At the AMSET (r2SCAN's bands fitted to HSE06's, with spin-orbit coupling) level, Li3CuS2 (space group P-4m2) (temperature: 300, bands: hse06, carriers: holes, doping: 19) shows a Seebeck coefficient with 10¹⁹ holes per cm³ at 300 K by AMSET of 367 μV/K, a peak power factor with holes at 300 K by AMSET of 19.4 μW/(cm K²) and a peak figure of merit with holes at 300 K for an assumed lattice of 0.35.

According to PBEsol, La4NiN4 (space group I4/mmm) has a volume of 17.2 Å³/atom.

According to HSE06 with spin-orbit coupling, In<sub>2</sub>Bi<sub>2</sub>Te<sub>3</sub>Se<sub>2</sub> (space group R-3m) has a band gap by HSE06 with spin-orbit coupling of 0.10 eV, an inversion energy by HSE06 (negative if inverted) of 0.10 eV and a topological band gap by HSE06 of 0.00 eV.

According to r2SCAN, TlLiSe (space group Pnma) has a density of 6.80 g/cm³, an energy above competing phases of 48 meV/atom and a cohesive energy of 2.95 eV/atom.

According to PBEsol, PtCa<sub>2</sub>LiN<sub>2</sub> (space group Pmmm) has an energy of formation of -0.74 eV/atom.

According to HSE06, ZnRa<sub>2</sub>N<sub>2</sub> (space group I4/mmm) has a calculated band gap of 1.06 eV.

In the lab, AgI (P63mc) shows a highest zone-centre phonon of 112 cm⁻¹ (nanostructure, Raman scattering). According to r2SCAN, silver monoiodide (AgI) (space group R3m) (remark: without LO-TO splitting) has a top optical phonon of 115 cm-1.

According to r2SCAN, Rh2BeH2 (space group P4/mmm) has a net moment of 0.00 μB/atom.

According to r2SCAN, fluorite-type gadolinium dihydride has a highest vibration at Γ, without the longitudinal shift of 1094 cm⁻¹, a lowest optical vibration of 889 cm⁻¹ and a frequency of H in step with its own copies of 994 cm⁻¹.

At the r2SCAN+rVV10 level, Rb<sub>2</sub>GeI<sub>2</sub>Br<sub>2</sub> (space group Fmm2) shows an energy of formation of -1.27 eV/atom.

According to r2SCAN, CsGaCr2O8 (space group C2/m) has a density of 3.63 g/cm³, an energy above competing phases of -36 meV/atom and a cohesive energy of 4.75 eV/atom.

According to r2SCAN, K<sub>5</sub>Rb<sub>2</sub>BH<sub>4</sub> (space group I-4m2) has a phonon-limited resistivity at 300 K of 12.8 μΩ cm.

According to r2SCAN+rVV10, Rh<sub>7</sub>Y<sub>3</sub>Si<sub>2</sub> (space group R-3m) has a net moment of 0.00 μB/atom.

According to r2SCAN, LiKO (space group Cmce) has an energy of formation of -1.57 eV/atom.

At the r2SCAN+D4 level, HgNbVO6 (space group C2/m) (remark: without LO-TO splitting) shows a top optical phonon of 952 cm-1.

When Fe3Ga (Fm-3m) is measured, the ordered moment is 2.18 μB (for Fe, 298 K, site D). At the r2SCAN level, L12 Fe3Ga (space group Pm-3m) shows a largest atomic moment of 2.60 μB, a magnetisation of 1.75 T, a size of the spin polarisation at Fermi level of 48 % and a lead of parallel spins over the best other order of 155 meV per magnetic atom.

At the HSE06 level, SiNCl (space group Pmmn) shows a calculated least direct gap of 3.49 eV.

At the r2SCAN, averaged at 300 K level, Sn<sub>2</sub>InCl<sub>5</sub> (space group I4/mcm) shows a mean hole mass of 2.17 mₑ.

Measurements on YbAg (Pm-3m) find a volume of 24.89 Å³/atom (diffraction). At the r2SCAN level, YbAg (space group Pm-3m) shows a volume of 23.7 Å³/atom.

At the r2SCAN+rVV10 level, In9Ta4F24 (space group P-1) shows an energy of formation of -2.69 eV/atom.

At the r2SCAN level, NiYSi (space group P-6m2) shows a width of the hyperbolic range of photon energy of 0.25 eV, a chroma C* of 27, a lightness L* of 82, a redness a* of -3, a yellowness b* of 26 and a least plasma energy over polarisations of 3.51 eV.

At the r2SCAN level, Ir<sub>2</sub>Pa<sub>2</sub>Y<sub>3</sub> (space group C2) shows an energy of formation of -0.57 eV/atom.

According to r2SCAN, SrBaO<sub>2</sub> (space group P6<sub>3</sub>/mmc) (temperature: 300, carriers: holes, doping: 19) has a share of polar phonons in the pure crystal's scattering of holes at 300 K of 97 %, a rate at which polar phonons scatter holes in the pure crystal at 300 K of 137.5 per ps, a holes' deformation potential of 2.2 eV, an electronic permittivity, as AMSET was given it of 3.9, a static permittivity, as AMSET was given it of 19.0 and a polar phonon's effective energy of 54 meV.

As measured, Au2Ca (Imma) has a volume of 21.88 Å³/atom (diffraction). According to PBE, Au<sub>2</sub>Ca (space group I4/mmm) has a volume of 21.9 Å³/atom.

According to r2SCAN, averaged at 300 K, InSCl (space group R3m) has a mean hole mass of 1.45 mₑ.

At the r2SCAN level, ZnCdSr<sub>4</sub>P<sub>4</sub> (space group Pmm2) shows a density of 4.14 g/cm³ and a cohesive energy of 3.40 eV/atom.

According to HSE06, thallium lead trichloride (TlPbCl<sub>3</sub>) (space group Cmcm) has a calculated least direct gap of 3.81 eV.

According to AMSET (r2SCAN's bands fitted to HSE06's, with spin-orbit coupling), Be<sub>4</sub>ZnS<sub>5</sub> (space group Imm2) (temperature: 300, bands: hse06, carriers: holes, doping: 19) has a mobility of holes at 300 K by AMSET along the second-best axis of 69 cm²/(V s), a share of polar phonons in the pure crystal's scattering of holes at 300 K of 81 %, a rate at which polar phonons scatter holes in the pure crystal at 300 K of 19.8 per ps, a conductivity with 10¹⁹ holes per cm³ at 300 K by AMSET of 62 S/cm and a Seebeck coefficient with 10¹⁹ holes per cm³ at 300 K by AMSET of 309 μV/K.

At the isotropic Eliashberg theory in PBEsol level, L21 Cu2ZnAl (space group Fm-3m) shows a superconducting temperature by isotropic Eliashberg theory of 0.0 K.

When Be2GeO4 (R-3) is measured, the density is 3.868 g/cm³. According to HSE06, Be<sub>2</sub>GeO<sub>4</sub> (space group P2<sub>1</sub>/c) has a calculated least direct gap of 6.63 eV, a density of 3.88 g/cm³ and an energy above competing phases of 54 meV/atom.

At the r2SCAN level, dihafnium nitride (Hf<sub>2</sub>N) (space group P-3m1) shows a volume of 15.5 Å³/atom.

At the r2SCAN+rVV10 level, CuKTe<sub>2</sub> (space group P4/mbm) shows a density of 4.80 g/cm³, an energy above competing phases of 67 meV/atom and a cohesive energy of 3.03 eV/atom.